First-principles data

1. Ca<sub>3</sub>MnO<sub>4</sub>F [Cc]: PBE+U volume 13 Å³/atom
2. Ge<sub>2</sub>As<sub>2</sub>STe<sub>4</sub> [R3m]: DFT (LDA) volume 25 Å³/atom
3. Sn<sub>3</sub>Se<sub>2</sub>Te [P-3m1], +0.75% biaxial strain in the (0001) plane: DFT-PBEsol volume 28 Å³/atom
4. Fe<sub>3</sub>Co<sub>2</sub>Mn [P4/mmm]: MEAM (force field) volume 12 Å³/atom
5. Zn<sub>2</sub>InAlO<sub>5</sub> [P6<sub>3</sub>/mmc], -1% biaxial strain in the (0001) plane: r²SCAN+rVV10 volume 11 Å³/atom
6. AsSb [R3m]: DFT-PBEsol volume 25 Å³/atom [experiment: AsSb (R-3m): volume 25.35 Å³/atom (diffraction)]
7. Sc<sub>2</sub>AlN<sub>3</sub> [Immm], +1.5% biaxial strain in the (001) plane: r²SCAN+rVV10 volume 11 Å³/atom
8. HfZrMo<sub>4</sub>N<sub>6</sub> [P312], +0.5% biaxial strain in the (0001) plane: DFT-PBEsol volume 10 Å³/atom
9. Ge<sub>3</sub>Si<sub>3</sub>N<sub>8</sub> [P-6], -2% biaxial strain in the (0001) plane: PET-OMat-S (machine-learned potential) volume 11 Å³/atom
10. SnPbSSe [R3m]: DFT (r2SCAN) volume 27 Å³/atom
11. WTiO4 [Cmmm], +2.4% uniaxial strain along [100]: CHGNet 0.3.0 (machine-learned potential) (remark: doubtful: it relaxed to a cell whose proportions differ from the given one's by over 8%) volume 12 Å³/atom
12. BaPbZr<sub>2</sub>O<sub>6</sub> [I-42m]: DFT-PBEsol volume 14 Å³/atom